First-principles data

Task: estimate the LDA result for CoVSe4 (Cmmm, No. 65).
Answer: density of states within about 0.2 eV of the Fermi energy 0.793 states/eV per atom

Task: estimate the BLYP result for ordered Cd0.5Zn2.5Sb2 (P-42m, No. 111) (remark: doubtful).
Answer: density of states within about 0.2 eV of the Fermi energy 0.261 states/eV per atom

Task: estimate the PBE result for CuZnO2 (P-4m2, No. 115).
Answer: density of states within about 0.2 eV of the Fermi energy 0.623 states/eV per atom, average Fermi velocity 1.919 10⁵ m/s, spin polarization P close to the Fermi level -47.19 % and max. atomic spin moment ms 0.519 μB

Task: estimate the LDA result for GaAg (Pm-3m, No. 221).
Answer: density of states within about 0.2 eV of the Fermi energy 0.353 states/eV per atom, average Fermi velocity 11.40 10⁵ m/s, second-order elastic constant C11 85.48 GPa, second-order elastic constant C12 104.7 GPa and second-order elastic constant C44 2.16 GPa

Task: estimate the LDA result for VS2 (P-3m1).
Answer: density of states within about 0.2 eV of the Fermi energy 0.655 states/eV per atom and average Fermi velocity 3.585 10⁵ m/s

Task: estimate the r2SCAN result for La3Zr3In2C2 (P-4m2, No. 115) (keeping the Sr3Zr3In2C2 lattice).
Answer: density of states within about 0.2 eV of the Fermi energy 0.541 states/eV per atom

Q: What does rev-vdW-DF2 give for WTaSe2Te2 (P3m1, No. 156)?
A: The density of states within about 0.2 eV of the Fermi energy is 0.537 states/eV per atom.

Task: estimate the PBE result for Y2Ni3AsCl (R3m) (on the lattice of Y2Ni3PCl).
Answer: density of states within about 0.2 eV of the Fermi energy 0.482 states/eV per atom

Q: What does LDA give for HfTa2C3 (P-3m1, No. 164) (-1.5% [1-100] uniaxial strain)?
A: The density of states within about 0.2 eV of the Fermi energy is 0.279 states/eV per atom.

Q: What does PBEsol give for GeHfCSn (R3m, No. 160)?
A: The density of states within about 0.2 eV of the Fermi energy is 0.386 states/eV per atom and the average Fermi velocity is 7.169 10⁵ m/s.

Task: estimate the PBEsol result for MgGeSi (R3m, No. 160).
Answer: density of states within about 0.2 eV of the Fermi energy 0.270 states/eV per atom and average Fermi velocity 7.878 10⁵ m/s

Q: What does LDA give for TiTaNb2Ru4 (Amm2, No. 38) (pressurized to 6 GPa)?
A: The density of states within about 0.2 eV of the Fermi energy is 0.942 states/eV per atom.

Q: What does PBEsol give for Sr2PbNbO6 (P4/mmm, No. 123)?
A: The density of states within about 0.2 eV of the Fermi energy is 0.059 states/eV per atom.

Task: estimate the r2SCAN result for copper monosulfide (P4_2/mmc, No. 131) (+3% [110] uniaxial strain).
Answer: density of states within about 0.2 eV of the Fermi energy 0.387 states/eV per atom, average Fermi velocity 6.277 10⁵ m/s, total energy per atom referenced to zero strain 0.070 meV per atom and applied uniaxial stress (σ > 0 for tension) 0.062 GPa

Q: What does PBEsol give for Ga2SbBr (R-3m, No. 166)?
A: The density of states within about 0.2 eV of the Fermi energy is 0.479 states/eV per atom and the average Fermi velocity is 6.088 10⁵ m/s.

Q: What does PBEsol give for vanadium nitride (Fm-3m, No. 225) (keeping the NbN lattice)?
A: The density of states within about 0.2 eV of the Fermi energy is 1.238 states/eV per atom, the spin polarization P close to the Fermi level is 51.89 % and the max. atomic spin moment ms is 0.808 μB.

Task: estimate the PBEsol result for NbTi3Si2Ge2 (Pmmm, No. 47) (uniaxially strained by +2.25% along [010], zero transverse strain) (remark: doubtful: the k-mesh, or the interpolation on it, may be too coarse).
Answer: density of states within about 0.2 eV of the Fermi energy 0.626 states/eV per atom

Q: What does PBEsol give for MnFePd3Ni3 (P-4m2, No. 115) (-1.6% (100) biaxial strain)?
A: The density of states within about 0.2 eV of the Fermi energy is 0.683 states/eV per atom, the spin polarization P close to the Fermi level is -38.54 %, the max. atomic spin moment ms is 3.653 μB, the total energy per atom referenced to zero strain is 5.143 meV per atom and the average in-plane stress (tensile positive) is -4.158 GPa.

Task: estimate the PBEsol result for CoNiGeSi (Pm, No. 6).
Answer: density of states within about 0.2 eV of the Fermi energy 0.362 states/eV per atom

Q: What does r2SCAN give for IrAuGe2 (Pmn2_1, No. 31)?
A: The density of states within about 0.2 eV of the Fermi energy is 0.302 states/eV per atom.

Task: estimate the PBEsol result for NaCuB2Te4 (I422, No. 97) (remark: doubtful).
Answer: density of states within about 0.2 eV of the Fermi energy 0.126 states/eV per atom

Q: What does PBE give for Hf4CN3 (R-3m, No. 166) (uniaxially strained by +3% along [0001], zero transverse strain)?
A: The density of states within about 0.2 eV of the Fermi energy is 0.275 states/eV per atom.

Q: What does PW91 give for ordered In0.75Ga0.25Bi (Cm, No. 8) (keeping the In3GaSb4 lattice) (remark: doubtful)?
A: The density of states within about 0.2 eV of the Fermi energy is 0.066 states/eV per atom.

Q: What does PBEsol give for NbMoO5 (Amm2, No. 38) (-2.4% (001) biaxial strain)?
A: The density of states within about 0.2 eV of the Fermi energy is 0.297 states/eV per atom and the average in-plane stress (tensile positive) is -10.89 GPa.

Q: What does PBE give for ordered Zr0.5Ti0.5NbN2 (C2/m, No. 12) (uniaxially strained by +2% along [100], zero transverse strain)?
A: The density of states within about 0.2 eV of the Fermi energy is 0.370 states/eV per atom, the total energy per atom referenced to zero strain is 5.830 meV per atom and the applied uniaxial stress (σ > 0 for tension) is 8.570 GPa.

Task: estimate the rev-vdW-DF2 result for SnMoS4 (P2/m).
Answer: density of states within about 0.2 eV of the Fermi energy 0.392 states/eV per atom

Task: estimate the PBE result for ordered In0.5Al0.5P0.5Sb0.5 (P3m1, No. 156) (biaxially strained by -3% in the (11-20) plane, cell otherwise fixed).
Answer: density of states within about 0.2 eV of the Fermi energy 0.093 states/eV per atom, total energy per atom referenced to zero strain 20.34 meV per atom and average in-plane stress (tensile positive) -4.056 GPa

Task: estimate the PBEsol result for gold (Fm-3m, No. 225).
Answer: density of states within about 0.2 eV of the Fermi energy 0.283 states/eV per atom, average Fermi velocity 13.39 10⁵ m/s, Voigt–Reuss–Hill shear modulus 24.73 GPa, Hill-averaged Young's modulus 70.87 GPa, second-order elastic constant C11 194.4 GPa and second-order elastic constant C12 167.0 GPa
When Au (Fm-3m) is measured, the shear modulus is 28 GPa (hard), the Young's modulus is 80 GPa (fcc, 293 K), the C11 is 186 GPa (fcc, single crystal, 298 K) and the C12 is 161 GPa.

Q: What does revPBE give for NbZrV2Si4 (Pmm2, No. 25)?
A: The density of states within about 0.2 eV of the Fermi energy is 0.693 states/eV per atom.

Task: estimate the PBEsol result for CoCu2 (I4/mmm, No. 139) (-1% (110) biaxial strain).
Answer: density of states within about 0.2 eV of the Fermi energy 0.823 states/eV per atom, average Fermi velocity 3.551 10⁵ m/s, spin polarization P close to the Fermi level -61.74 %, max. atomic spin moment ms 1.586 μB, total energy per atom referenced to zero strain 1.417 meV per atom and average in-plane stress (tensile positive) -1.634 GPa

Q: What does PBE give for SnSi2CGe2 (Imm2, No. 44) (uniaxially strained by +2.4% along [010], zero transverse strain)?
A: The density of states within about 0.2 eV of the Fermi energy is 0.016 states/eV per atom, the total energy per atom referenced to zero strain is 6.410 meV per atom and the applied uniaxial stress (σ > 0 for tension) is 4.211 GPa.

Task: estimate the PBEsol result for ScVC2 (R-3m, No. 166) (+1.5% (0001) biaxial strain).
Answer: density of states within about 0.2 eV of the Fermi energy 0.227 states/eV per atom and average Fermi velocity 3.905 10⁵ m/s